First-principles data

Q: What does TM give for beta-CoGa?
A: The DOS within ~0.2 eV of E_F is 0.651 states/eV per atom and the Fermi-surface average of v_F is 2.445 10⁵ m/s.

Task: estimate the PBEsol result for CuP2 (copper diphosphide) (space group P21/c, monoclinic) (remark: without LO-TO splitting).
Answer: highest phonon wavenumber at q = 0 (without LO–TO splitting) 488 1/cm
Experimentally, CuP2 (monoclinic, P21/c) has a highest zone-centre phonon of 496 cm⁻¹ (film, 300 K, Raman).

Task: estimate the mBEEF result for CdAlBiTe (space group R3m).
Answer: electron effective mass 0.03 m0

Q: What does PBEsol give for Pt2AlGa (space group P4/mmm, tetragonal) (remark: doubtful: the cell and its end members may not have kept one structure)?
A: The formation energy referenced to the Pm-3m phases of PtAl and PtGa is 10.43 meV per atom.